Computed values

bulk Janus 3R-MoSSe, sheet, thickness 1 layer
functional: rVV10
calculated minimum direct band gap: 1.683 eV

wurtzite AlP (P63mc)
functional: PBE0@PBE
calculated minimum direct band gap: 3.872 eV
measured: AlP (zincblende, F-43m): smallest direct gap = 3.63 eV (at zone centre, extrapolated to 0 K)

α-cristobalite GeO2 (P41212)
functional: DFT (PBE)
calculated minimum direct band gap: 3.272 eV
measured: GeO2 (rutile, P42/mnm): band gap = 4.68 eV

BiSrS₂F (P4/nmm, No. 129), sheet, thickness 1 layer
functional: HSE06@PBE
calculated minimum direct band gap: 1.210 eV
measured: BiSrS2F (P4/nmm): optical gap = 1.07 eV (at an unstated temperature, by optical absorption, on a powder)

Sc2AlN3 (P-3m1), (10-10) surface, 13.4 Å film
functional: HSEsol
calculated minimum direct band gap: 1.842 eV

ZnMgTe₂(110) surface (Pmc2₁, No. 26), t_film = 7.8 Å
functional: HSE06@PBE
calculated minimum direct band gap: 2.857 eV

KNO₃ phase IV(010) surface (Pnma, No. 62), t_film = 7.9 Å
functional: PBE+D3(BJ)
calculated minimum direct band gap: 2.489 eV

AlGa₂As₃(010) surface (Imm2, No. 44), t_film = 18.1 Å
functional: HSE06@PBE
calculated minimum direct band gap: 1.907 eV

GaIn₄PAs₄(010) surface (Imm2, No. 44), t_film = 4.2 Å
functional: DFT (PBE)
calculated minimum direct band gap: 0.923 eV

NbBiLi₂O₆ (R3̄, No. 148)
functional: DFT (PBE)
calculated minimum direct band gap: 1.972 eV

GaAlN2 (Pmc21), (010) surface, 11.0 Å film
functional: HSE06@PBE
calculated minimum direct band gap: 3.456 eV

LiAgS(100) surface (Cmcm, No. 63), t_film = 4.5 Å
functional: DFT (PBE)
calculated minimum direct band gap: 2.539 eV